First-principles data

Within PBE, RuPtPdNi in Pmmm (+3% shear strain between [001] and [010]) (remark: doubtful) is found to have an average electron speed at the Fermi level of 2.999 10⁵ m/s.

Within LDA, cubic FeVSb (on the lattice of NbFeSb) (remark: without LO-TO splitting) is found to have a highest Γ-point phonon frequency of 247 cm^-1.

Al2GaN3 in P3m1, no. 156 was studied in PBE, where its lattice parameter a equals 3.147 Å, its lattice constant c equals 7.710 Å, its mass density equals 4.162 g/cm3, its mean distance to the closest neighbouring atom equals 1.912 Å, its shortest Al–neighbor distance in the first coordination shell equals 1.896 Å and its longest Al–neighbour distance in the first coordination sphere equals 1.920 Å.

Within PBEsol, NbRuSr2O6 in I4/m, no. 87 is found to have a density of states N(E) averaged over approximately EF ± 0.2 eV of 0.330 states/eV per atom, a spin polarization around the Fermi energy of -71.05 % and a highest spin magnetic moment among all atomic sites of 0.732 μB.

Within PBE, Al7Cu3Co2Ru2 in P4mm, no. 99 is found to have a lattice parameter a of 2.968 Å, a lattice constant c of 20.61 Å, a mass density of 6.401 g/cm3, a mean distance to the closest neighbouring atom of 2.540 Å, a shortest Ru–neighbor distance in the first coordination shell of 2.520 Å and a longest Ru–neighbour distance in the first coordination sphere of 2.968 Å.

Within optB86b-vdW, Zn3P2 in Pn-3m, no. 224 (remark: doubtful) is found to have a density of states N(E) averaged over approximately EF ± 0.2 eV of 0.128 states/eV per atom.

Within GFN1-xTB (tight binding), Mo3NbS4Se4 in P3m1 is found to have a density of states N(E) averaged over approximately EF ± 0.4 eV of 0.315 states/eV per atom.

In10GaSn in C2 (+1.2% biaxial strain in the (001) plane) was studied in PBE (remark: doubtful), where its E_strained − E_unstrained equals 0.958 meV atom⁻¹.

Within PET-OMat-S (machine-learned potential), Cd5S2Se2Te in I-4m2 (-4.5% uniaxial strain along [001]) is found to have an E_strained − E_unstrained of 4.293 meV atom⁻¹ and a σ (uniaxial, tension positive) of -0.960 GPa.

Within r2SCAN, PtHfSi in F-43m, no. 216 (at 16 GPa) is found to have a cell volume per atom of 17.2 Å³ per atom. In experiments on PtHfSi (Pnma) at ambient pressure, the volume is 15.91 Å³/atom (diffraction).

Within PET-MAD-S 1.6 (machine-learned potential), rutile GeO2 (at 12 GPa) (remark: without LO-TO splitting) is found to have a highest Γ-point phonon frequency of 903 cm^-1. Measurements on GeO2 (rutile-type, P42/mnm) at ambient pressure find a highest zone-centre phonon of 873 cm⁻¹ (300 K, micro-Raman spectroscopy).

Within PBEsol, MgCdZn2O4 in R3m is found to have a hole conductivity effective mass (directional harmonic mean) of 0.528 m₀.

Within GFN1-xTB (tight binding), Ga5P3As2 in R3m (-1.5% biaxial strain in the (0001) plane) is found to have an E_strained − E_unstrained of 4.673 meV atom⁻¹ and a ⟨σ∥⟩ (tension positive) of -2.228 GPa.

Within PBE+U, CoRe3La5O16 in P-1, no. 2 is found to have a cell volume per atom of 13.2 Å³ per atom. Experimentally, it has a volume of 12.95 Å³/atom (diffraction).

TiMnLa2S6 in Fm-3m, no. 225 was studied in PBE, where its E_f equals -1.41 eV per atom.

Within PBEsol, Ta2O5 in Pmmn, no. 59 (-1.5% uniaxial strain along [001], other dimensions held) is found to have an electron band mass of 0.40 m₀.

Within LDA, CuO in P42/mmc, no. 131 (+2.4% uniaxial strain along [001], other dimensions held) is found to have a density of states N(E) averaged over approximately EF ± 0.2 eV of 0.543 states/eV per atom, an average electron speed at the Fermi level of 3.070 10⁵ m/s, an E_strained − E_unstrained of 7.265 meV atom⁻¹ and a σ (uniaxial, tension positive) of 9.024 GPa.

Within SevenNet-l3i5 (machine-learned potential), PtCo3GeSi3 in R3, no. 146 is found to have an E_f of -0.48 eV per atom.

LaGe2 in I4/mmm, no. 139 was studied in r2SCAN, where its cell volume per atom equals 27.2 Å³ per atom.

Ba2TiSnO6 in P4/mmm (+0.8% biaxial strain in the (001) plane) was studied in optB88-vdW, where its E_strained − E_unstrained equals 1.510 meV atom⁻¹ and its ⟨σ∥⟩ (tension positive) equals 2.432 GPa.

ZrSnS4 in P2/m (at 1 GPa) was studied in LDA, where its lowest zone-center optical phonon frequency (negative if imaginary) equals 46.91 cm^-1.

A two-dimensional crystal of Pt3S3Te2Se was studied in HSE06, where its calculated smallest direct gap equals 1.831 eV.

Within PBE, Al2CoFe in Pmc21, no. 26 is found to have a cell volume per atom of 12.5 Å³ per atom.

Within PET-OMAD-S (machine-learned potential), Al2GaAs2P in P3m1, no. 156 is found to have a cell volume per atom of 22.0 Å³ per atom.

Within PBEsol, In2AlYN4 in Pmm2, no. 25 (remark: doubtful) is found to have a hole conductivity effective mass (directional harmonic mean) of 0.515 m₀.

Within HSE06, TiSi2O6 in C222, no. 21 (P2 order with 67% unlike pairs) (remark: doubtful: it includes the strain energy of another functional's geometry) is found to have an E − E(C222 order, 67% unlike pairs) of -0.098 meV atom⁻¹.

In4CdMgO8 in F-43m, no. 216 (-3% uniaxial strain along [110], other dimensions held) was studied in PBEsol, where its calculated bandgap equals 1.45 eV.

ReFeBa2O6 in I4/mmm, no. 139 was studied in PBE+U, where its highest spin magnetic moment among all atomic sites equals 3.730 μB.

Ga4CdZnSe8 in C2, no. 5 was studied in PET-OMat-S+D3(BJ) (machine-learned potential) (remark: without LO-TO splitting), where its highest Γ-point phonon frequency equals 263 cm^-1.

A two-dimensional crystal of ordered GaSe0.5S0.5 was studied in HSE06@PBE (remark: doubtful), where its IP equals 6.71 eV.

TiHfSrBaO6 in F-43m, no. 216 was studied in PW91 (remark: doubtful: it includes the strain energy of another functional's geometry), where its E_f equals -3.49 eV per atom.

Within HSE06@PBE, Zr2GeSiO8 in I-4, no. 82 (+1.2% uniaxial strain along [110]) is found to have a calculated smallest direct gap of 6.120 eV.